Computed values

| formula | space group | case | theory | remark | highest optical phonon frequency at Γ [cm-1] | measured |
|---|---|---|---|---|---|---|
| SnRbCsI₆ | F4̄3m | - | PET-OMAD-S+D3(BJ) (machine-learned potential) | without LO-TO splitting | 168 | - |
| Al₂Ni | P3̄m1 | biaxially strained by +1.5% in the (0001) plane | r2SCAN | without LO-TO splitting | 364 | - |
| CaGa2 | P63/mmc | +2% biaxial strain in the (0001) plane | PBEsol | without LO-TO splitting | 236 | - |
| gray antimony (Sb) | - | biaxially strained by +2% in the (0001) plane | PBE+D3 | without LO-TO splitting | 138 | unstrained Sb (rhombohedral beta-antimony, R-3m): highest zone-centre phonon 150.1 cm⁻¹ (Raman microscopy) |
| MgCu2-type Ni₂Sc | - | - | PET-MAD-S 1.6 (machine-learned potential) | without LO-TO splitting | 331 | - |
| Pt₈Ni₃Co | Pm3̄m | - | SevenNet-0 (machine-learned potential) | without LO-TO splitting | 248 | - |
| In₅PAs₄ | Cm | - | MACE-MPA-0 (machine-learned potential) | without LO-TO splitting | 298 | - |
| nickel monotelluride | P6₃/mmc | keeping the CrTe lattice | PET-OMat-S (machine-learned potential) | without LO-TO splitting | 69 | - |